{"formula": "Hf5ScRh4", "sg": "#123", "xc": "optB88-vdW", "density of electronic states g(E) within roughly 0.2 eV on either side of the Fermi level [states/eV per atom]": 0.967}
{"formula": "MgZrIrRh", "sg": "#111", "xc": "DFT (PBEsol)", "density of electronic states g(E) within roughly 0.4 eV on either side of the Fermi level [states/eV per atom]": 0.322}
{"formula": "LiSc4Co2", "sg": "#166", "xc": "rVV10", "density of electronic states g(E) within roughly 0.2 eV on either side of the Fermi level [states/eV per atom]": 0.900}
{"formula": "As2SO2", "sg": "C2", "case": "+1.5% biaxial strain in the (001) plane", "xc": "GLLB-SC", "theoretical band gap [eV]": 4.34}
{"formula": "Mn2Ni3", "sg": "I4/mmm", "xc": "DFT (PBEsol)", "remark": "not the ground state; doubtful: it relaxed to a cell whose proportions differ from the given one's by over 8%", "density of electronic states g(E) within roughly 0.2 eV on either side of the Fermi level [states/eV per atom]": 1.217, "electron spin polarization in an energy window around EF [%]": 11.33, "largest atomic spin magnetic moment [μ_B]": 3.110}
{"formula": "C13H12N2O2", "sg": "#2", "xc": "rVV10", "mean atomic volume [Å³/atom]": 9.1, "experimental value": "volume 10.06 Å³/atom (298 K, diffraction)"}
{"formula": "Zr", "sg": "Fm-3m", "xc": "hybrid DFT (HSE06)", "density of electronic states g(E) within roughly 0.2 eV on either side of the Fermi level [states/eV per atom]": 1.177, "average Fermi velocity [10⁵ m/s]": 5.529, "Voigt–Reuss–Hill shear modulus [GPa]": 41.66, "aggregate Young's modulus Y (VRH) [GPa]": 108.2, "Poisson's ratio from the Hill-averaged bulk and shear moduli": 0.298, "speed of sound (longitudinal, polycrystalline) [km s⁻¹]": 4.729, "experimental value": "Zr (P63/mmc): shear modulus 36.4 GPa (single crystal, Hill average of measured single-crystal constants), Poisson's ratio 0.33 (298 K, crystal bar); Zr (hcp, P63/mmc): Young's modulus 98 GPa; Zr (hexagonal, P63/mmc): longitudinal speed of sound 4650 m/s (298 K)"}
{"formula": "Gd4PtHg2Ga", "sg": "Pmmm", "case": "-2.25% uniaxial strain along [010], other dimensions held", "xc": "HISS", "density of electronic states g(E) within roughly 0.2 eV on either side of the Fermi level [states/eV per atom]": 0.517, "electron spin polarization in an energy window around EF [%]": 27.19, "largest atomic spin magnetic moment [μ_B]": 7.172, "ΔE vs. the undeformed cell [meV/atom]": 4.237, "uniaxial normal stress (compression negative) [GPa]": -2.278}
{"formula": "L10 FeNi", "case": "at p = 4 GPa", "xc": "EAM (force field)", "mean atomic volume [Å³/atom]": 10.2, "experimental value": "FeNi (P4/mmm) at ambient pressure: volume 11.49 Å³/atom (diffraction)"}
{"formula": "CaMnWO6", "sg": "P312", "xc": "MACE-MPA-0 (machine-learned potential)", "Voigt–Reuss–Hill shear modulus [GPa]": 50.03, "aggregate Young's modulus Y (VRH) [GPa]": 128.8, "C11 [GPa]": 205.8, "C12 [GPa]": 89.11, "C13 [GPa]": 53.38, "C33 [GPa]": 136.4}
{"formula": "MnGeO4", "sg": "#12", "xc": "DFT (PBEsol)", "total magnetic moment per atom [μ_B/atom]": 0.50}
{"formula": "LiCl", "sg": "P63mc", "xc": "GW (G0W0@PBE)", "theoretical band gap [eV]": 8.80, "experimental value": "LiCl (Fm-3m): band gap 9.4 eV"}